DFT results

We ran r²SCAN+rVV10 on the (11-20) face of BiPd2Sb [P-6m2, no. 187] (10.5-Å-thick slab) and found that its WF is 4.6 eV.
We ran AM05 on the (001) face of C11b WSi2 (3.9-Å-thick slab) and found that its WF is 4.4 eV. Experimentally, WSi2 (I4/mmm) has a work function of 4.7 eV (approximate mid-value of reported values).
When the (100) surface of Au3In [Pmmn] (7.1 Å film) is calculated with PBE+D3(BJ), the WF is 4.6 eV.
When a two-dimensional (2D) nanosheet of SnHfS2Se2 [Cm, no. 8] (1-layer-thick film) is calculated with LDA, the WF is 6.0 eV.
When a two-dimensional (2D) nanosheet of Ta2PdTe2SSe3 is calculated with PBE (remark: doubtful), the WF is 4.9 eV.
We ran revTPSS on the (010) face of NbTaP4 [Cm, no. 8] (4.9-Å-thick slab) and found that its WF is 4.3 eV.
When the (10-11) face of Ge2Sn [P-3m1, no. 164] (d_slab = 7.0 Å, hydrogen termination) is calculated with PBE, the WF is 4.3 eV.
When the (110) face of NbTa [Pm-3m, no. 221] (7.0-Å-thick slab) is calculated with RPBE, the WF is 4.7 eV.
When the (10-10) face of NiAs-type SnAu (7.5-Å-thick slab) is calculated with PBE+D3(BJ), the WF is 4.2 eV.
We ran r²SCAN on a (10-11) film of Ti2O (about 11 Å thick, with Ni for the outermost Ti) and found that its WF is 4.2 eV.
We ran LDA on a two-dimensional (2D) nanosheet of HfSeTe [P3m1, no. 156] (2-layer slab) (remark: doubtful) and found that its WF is 5.1 eV.
When the (010) face of IrTiO4 [Cmmm, no. 65] (12.9-Å-thick slab) is calculated with PBE, the WF is 5.9 eV.
We ran LDA on the (100) face of NiIr2Si6 [Immm, no. 71] (7.8-Å-thick slab) and found that its WF is 5.1 eV.
We ran PBE+rVV10L on the (101) face of NiCoSi4 [P4/mmm, no. 123] (6.2-Å-thick slab) and found that its WF is 5.0 eV.
When the (001) surface of MoO2 [Fd-3m] (4.1 Å film) is calculated with BLYP, the WF is 4.7 eV. When MoO2 (monoclinic distorted rutile, P21/c) is measured, the work function is 5.15 eV (VLEED).
We ran PBE on the (110) face of fluorite-type LuH2 [Fm-3m, no. 225] (3.5-Å-thick slab) and found that its WF is 2.4 eV.
We ran rSCAN on a thin (001)-oriented layer of K (roughly 8 Å in thickness, outermost K sites occupied by Pb) and found that its WF is 4.5 eV.
We ran PBEsol on the (10-10) face of TaHf2C3 [P-3m1, no. 164] (8.3-Å-thick slab) and found that its WF is 3.8 eV.
We ran r²SCAN on the (001) face of FeSi-type RuSi [P2_13, no. 198] (7.0-Å-thick slab) and found that its WF is 4.7 eV.
We ran PBE on the (100) face of GaIn2Sc3N6 [C2/m, no. 12] (9.7-Å-thick slab) and found that its WF is 4.2 eV.
When the (100) surface of Pd2GeSi [Pmn21] (5.2 Å film) is calculated with LDA, the WF is 4.8 eV.
We ran PBEsol on the (11-20) face of silver subfluoride (Ag2F) (7.4-Å-thick slab) and found that its WF is 4.4 eV.
We ran r²SCAN+rVV10 on a sheet of 1T-CrTe2 [P-3m1] (1 layer) and found that its WF is 5.5 eV.
When the (11-20) face of WC-type TaC [P-6m2, no. 187] (7.6-Å-thick slab) is calculated with RPBE, the WF is 3.4 eV. Experimentally, TaC (Fm-3m) has a work function of 3.8 eV.
We ran PBEsol on the (110) face of SnPbAg [Fmmm, no. 69] (9.9-Å-thick slab) and found that its WF is 4.1 eV.
When a thin (111)-oriented layer of Al (roughly 12 Å in thickness, outermost Al sites occupied by Sb) is calculated with PBE+D3, the WF is 4.1 eV.
When the (11-20) face of VSiC2 [P3m1, no. 156] (6.3-Å-thick slab) is calculated with LDA, the WF is 4.6 eV.
We ran r²SCAN on the (100) face of Al2Ru [I4/mmm, no. 139] (6.2-Å-thick slab) and found that its WF is 4.2 eV.
We ran LDA on the (10-10) face of MoB2 [P6_3/mmc, no. 194] (7.6-Å-thick slab) and found that its WF is 4.8 eV.
When a neutral P-on-Mn antisite in a sheet of MnPS3 (30-atom cell) is calculated with PBEsol (remark: not the ground state), the WF is 4.5 eV.
When the (11-20) face of NiAs-type CrSb (4.0-Å-thick slab) is calculated with PBEsol, the WF is 5.1 eV.
When the (10-11) surface of 3R-CaSi2 [R-3m] (16.1 Å film) is calculated with r²SCAN, the WF is 3.9 eV.